Simulation summary

| Formula | Symmetry | experiment | Theory | Remark | Result |
|---|---|---|---|---|---|
| full-Heusler GaTiCo₂ | - | - | BLYP | - | spin magnetic moment of Co 0.63 μB |
| spinel Cr₂CoO₄ | - | - | BLYP | - | spin magnetic moment of Co 2.25 μB; spin magnetic moment of Cr 2.37 μB |
| pyrite CoS₂ | - | ordered moment 0.85 μB (for Co, neutron diffraction) | AM05 | - | spin magnetic moment of Co 0.41 μB |
| spinel Co₃O₄ | - | ordered moment 3.02 μB (normal spinel, for Co) | PBE+U | - | spin magnetic moment of Co 2.41 μB |
| Heusler AlTiCo₂ | Fm3̄m, cubic | ordered moment 0.35 μB (for Co) | DFT (PBE) | - | spin magnetic moment of Co 0.62 μB |
| full-Heusler FeCo₂Ge | - | ordered moment 2.56 μB (for Fe, 5 K, powder neutron diffraction) | r2SCAN0 | - | spin magnetic moment of Co 1.62 μB; spin magnetic moment of Fe 3.38 μB |
| C15 Co₂Ta | Fd3̄m, cubic | - | DFT (PBEsol) | - | spin magnetic moment of Co 0.30 μB |
| B20 CoSi | P2₁3, cubic | - | r2SCAN meta-GGA | - | spin magnetic moment of Co 0.00 μB |
| Co3Sn2S2 | R-3m | ordered moment 0.3 μB (rhombohedral shandite, for Co, earlier transport measurements as cited) | revPBE+D3 | - | spin magnetic moment of Co 0.35 μB |
| double perovskite WCoBa₂O₆ | - | ordered moment 2 μB (cubic double perovskite, rock-salt ordered, powder, for Co, 2 K, neutron diffraction) | r2SCANh | - | spin magnetic moment of Co 2.65 μB |
| olivine Co₂SiO₄ | - | ordered moment 3.3 μB (olivine, for Co, neutron diffraction) | vdW-DF3-opt2 | - | spin magnetic moment of Co 2.42 μB |
| CoGa3 | P42/mnm | - | PBE+D3 | - | spin magnetic moment of Co 0.00 μB |
| Heusler MnCo₂Si | - | ordered moment 0.75 μB (Heusler, for Co), ordered moment 3.57 μB (Heusler, for Mn) | r2SCAN+D3 | - | spin magnetic moment of Co 1.09 μB; spin magnetic moment of Mn 3.06 μB |
| CdCl2-type CoCl₂ | - | ordered moment 3.1 μB (rhombohedral, for Co, neutron diffraction) | RPBE | it relaxed far from the starting structure | spin magnetic moment of Co 2.55 μB |
| CoCO3 | R-3c | - | r2SCAN+D4 | - | spin magnetic moment of Co 2.58 μB |
| CoBaF₄ | Cmc2₁, orthorhombic | ordered moment 3.4 μB (for Co, 4.7 K) | RPBE | - | spin magnetic moment of Co 2.54 μB |